DFT results

| Formula | Symmetry | Case | Theory | Volume [Å3/atom] | experiment |
|---|---|---|---|---|---|
| KLiTe | P4/nmm | +1.5% (001) biaxial strain | PBEsol | 30 | unstrained KLiTe (P4/nmm): volume = 30.12 Å³/atom (diffraction) |